Calculated properties

SrCaZnBiAs (space group Cmc21); HISS; volume per atom 28.0 Å³/atom
ZnCdAt4 (space group P2221, No. 17), 2/2 superlattice; DFT-PBEsol; volume per atom 41.1 Å³/atom
NiCuIn4 (space group P4/mmm); PET-OMat-S (machine-learned potential); volume per atom 20.8 Å³/atom
LiCd2AlSe4 (space group I-4); DFT-r2SCAN; volume per atom 25.7 Å³/atom
ilmenite-type ZnSnO3; DFT-HSE06; volume per atom 11.4 Å³/atom
gahnite (ZnAl2O4); PET-OMat-S (machine-learned potential); volume per atom 9.8 Å³/atom; vs experiment: volume = 9.44 Å³/atom (diffraction)
Cs2AgRhF6 (space group Fm-3m, No. 225); rev-vdW-DF2; volume per atom 17.6 Å³/atom
MgHfP2 (space group R-3m, No. 166); HISS; volume per atom 18.7 Å³/atom
Sc2In2AlN5 (space group R-3m, No. 166), under 4.5 GPa; optB88-vdW; volume per atom 11.4 Å³/atom
TiTaV2Ge2 (space group P4mm, No. 99); MS-B86bl; volume per atom 15.0 Å³/atom
baddeleyite-type TiO2; DFT-PBEsol; volume per atom 9.5 Å³/atom; vs experiment: volume = 8.68 Å³/atom (diffraction)
Y4As3S (space group Cmmm, No. 65); HISS; volume per atom 23.6 Å³/atom
In2Ga3P3As2 (space group R3m, No. 160); PET-OMAD-S (machine-learned potential); volume per atom 23.3 Å³/atom
CaPdP (space group P63/mmc, No. 194); DFT-r2SCAN; volume per atom 19.9 Å³/atom
Ti2Cd (space group C2/m, No. 12); DFT-PBEsol; volume per atom 17.6 Å³/atom; vs experiment: Ti2Cd (I4/mmm): volume = 18.36 Å³/atom (diffraction)
HfPtGa (space group P-6m2); PET-OMat-S (machine-learned potential); volume per atom 17.4 Å³/atom
Co3Ga2Al (space group P4/mmm, No. 123); AM05; volume per atom 11.3 Å³/atom
Ca2FeO3 (space group Immm, No. 71); r2SCAN+rVV10 (remark: not the ground state); volume per atom 12.3 Å³/atom
CuNb2Sb3 (space group P-4m2); r2SCAN+SOC; volume per atom 19.8 Å³/atom
ZnTe (space group P6422); DFT-r2SCAN; volume per atom 25.9 Å³/atom; vs experiment: ZnTe (F-43m): volume = 28.22 Å³/atom (diffraction)
Y3InN (space group Pm-3m), +1.5% biaxial strain in the (001) plane; BEEF-vdW; volume per atom 23.0 Å³/atom
BeH2 (space group I-42d, No. 122); DFT-HSE06; volume per atom 8.1 Å³/atom; vs experiment: BeH2 (Ibam): volume = 8.09 Å³/atom (diffraction)
B2SiGe3P2 (space group C2, No. 5); DFT-HSE06; volume per atom 16.3 Å³/atom
Pt6Zn2N (space group Fm-3m, No. 225); DFT-r2SCAN; volume per atom 14.4 Å³/atom
KCu4S3 (space group P4/mmm, No. 123); DFT-r2SCAN; volume per atom 17.3 Å³/atom
Cd3HgSe4 (space group R3m, No. 160); DFT-HSE06; volume per atom 29.1 Å³/atom
In2GaBAs4 (space group Pmm2); DFT-HSE06; volume per atom 22.9 Å³/atom
SiC (space group Imm2), at 10 GPa; GFN1-xTB (tight binding); volume per atom 11.1 Å³/atom; vs experiment: SiC (R3m) at ambient pressure: volume = 10.35 Å³/atom (diffraction)
CaLa2GeN (space group P4/mmm, No. 123); DFT-r2SCAN; volume per atom 24.3 Å³/atom
SnSiAs2 (space group I-42d, No. 122); PET-OMAD-S (machine-learned potential); volume per atom 23.9 Å³/atom
ZrTiB4 (space group Immm, No. 71); DFT (LDA); volume per atom 9.1 Å³/atom
PdAuIn2 (space group P-3m1), +1.5% biaxial strain in the (0001) plane; DFT-HSE06; volume per atom 21.9 Å³/atom